Task: estimate the HSE12s result for AuNiO₂ (space group P6₃/mmc, #194).
Answer: total magnetic moment per atom 0.38 μB/atom

Task: estimate the DFT-HSE06 result for BaNi₃O₄ (space group Cmmm, #65).
Answer: total magnetic moment per atom 0.25 μB/atom

Q: What does PBEsol+SOC give for MnFeCoSn (space group Pmmm) (on the lattice of MnCoRuSn)?
A: The total magnetic moment per atom is 1.31 μB/atom.
In experiments on unstrained MnFeCoSn (F-43m), the saturation moment per atom is 1.025 μB (5 K, SQUID-VSM magnetometry).

Task: estimate the DFT-r2SCAN result for FeCoPt₂ (space group P4/mmm, #123).
Answer: total magnetic moment per atom 1.50 μB/atom